CsCl-type LiPb was studied in GGA-PBEsol, where its volume equals 21.6 Å³ per atom. Experiment gives it a volume of 21.84 Å³/atom (diffraction).
ordered GaP₀.₅As₀.₅ (space group R3m, rhombohedral) was studied in PBE+D3, where its volume equals 21.8 Å³ per atom.
ZrFeGe₂ (space group Immm, orthorhombic) was studied in GGA-PBE, where its volume equals 15.7 Å³ per atom.
Within GGA-PBE, Zn2HfSnO6 (space group R3) (-0.8% biaxial strain in the (11-20) plane) is found to have a volume of 11.8 Å³ per atom.
Within GGA-PBE, CdZnSnO₄ (space group Pmc2₁, orthorhombic) (at a pressure of 4 GPa) is found to have a volume of 12.1 Å³ per atom.
ordered In₀.₆Ga₀.₄P₀.₄As₀.₆ (space group R3m, rhombohedral) (biaxial ε_∥ = +0.5%, (0001) plane) was studied in r²SCAN, where its volume equals 25.3 Å³ per atom.
Sr₂MoReO₆ (space group Fm3̄m, cubic) was studied in GGA-PBEsol, where its volume equals 12.2 Å³ per atom.
AgIn (space group P4/mmm, tetragonal) (initial space group Cmmm) was studied in PET-OMat-S (machine-learned potential), where its volume equals 21.0 Å³ per atom.
51R-silicon carbide (biaxial ε_∥ = -1%, (0001) plane) was studied in SevenNet-0 (machine-learned potential), where its volume equals 10.3 Å³ per atom. Experimentally, unstrained SiC (51-layer polytype, R3m) has a volume of 10.34 Å³/atom (diffraction).
MgCuZn₄O₆ (space group P3m1, trigonal) was studied in GGA-PBE, where its volume equals 12.3 Å³ per atom.
CsPbF3 (space group R3c) was studied in GGA-PBEsol, where its volume equals 21.8 Å³ per atom. Measurements on CsPbF3 (R3c) find a volume of 21.84 Å³/atom (diffraction).
Within PET-OMat-S (machine-learned potential), VMnP (space group P4/nmm, tetragonal) is found to have a volume of 12.2 Å³ per atom.
IrNiCu (space group P3m1, trigonal) was studied in GGA-PBE, where its volume equals 12.8 Å³ per atom.
Ta₄CoNi₃Si₄ (space group Pm, monoclinic) was studied in MACE-MPA-0 (machine-learned potential), where its volume equals 13.3 Å³ per atom.
Within rigid-ion Morse (force field), Li₂MgZrO₄ (space group I4̄m2, tetragonal) (under uniaxial strain of +1.6% in the [001] direction) is found to have a volume of 10.0 Å³ per atom.
Within PET-OMat-S (machine-learned potential), W3Ni (space group Pm-3m) is found to have a volume of 14.9 Å³ per atom.